Formula, Symmetry, Method, Compression modulus [GPa], experiment
perovskite BiInO₃, "Pna2₁, No. 33", r2SCAN meta-GGA, 105, -
In₂SiSe, "I4̄2d, No. 122", r2SCAN meta-GGA, 51, -
Fe2CoGa, F-43m, r2SCAN meta-GGA, 172, -
Ga₂Si₂O₇, "C2/c, No. 15", r²SCAN+rVV10, 132, -
Sr2PbO4, Pbam, r²SCAN+rVV10, 108, -
AgIrS2, P21/m, r2SCAN meta-GGA, 109, -
NaNiIO₆, "P312, No. 149", r²SCAN+U+rVV10, 76, -
CuZn2InSe4, I-4, r2SCAN meta-GGA, 63, -
Sr₃PtP₄, "Immm, No. 71", DFT (PBEsol), 65, -
Sc₂Ru₃Si₄, "C2/c, No. 15", r2SCAN meta-GGA, 182, -
β-MoTe₂, -, r²SCAN+rVV10, 39, "bulk modulus 24 GPa (1T' monoclinic, high-pressure XRD equation of state)"
AgZnGaS₃, "C222₁, No. 20", r2SCAN meta-GGA, 73, -
Nb₈Zn, "I4/mmm, No. 139", r2SCAN meta-GGA, 170, -
γ-CuI, F-43m, r2SCAN meta-GGA, 44, bulk modulus 35.5 GPa
RuBe₂Zn, "P4/mmm, No. 123", r2SCAN meta-GGA, 179, -
TaGe2, P6222, DFT-LDA, 174, -
MgTa₃Os₄, "I4/mmm, No. 139", r2SCAN meta-GGA, 278, -
Ta₂NiGa₃, "P6₃/mmc, No. 194", r2SCAN meta-GGA, 191, -
HfNb₃C₄, "Cmmm, No. 65", r2SCAN meta-GGA, 296, -
Mg₃TeSe₂, "Cc, No. 9", r2SCAN meta-GGA, 45, -
Ca₂Mn₂C₂N, "C2/m, No. 12", r2SCAN meta-GGA, 106, -
Ag₂Al₂SeS₃, "C2, No. 5", r²SCAN+rVV10, 70, -
Hf₃₆Si₁₇C₁₈Sb, "P6̄m2, No. 187", r2SCAN meta-GGA, 170, -
Ti2CuSi4, Cmcm, r2SCAN meta-GGA, 139, -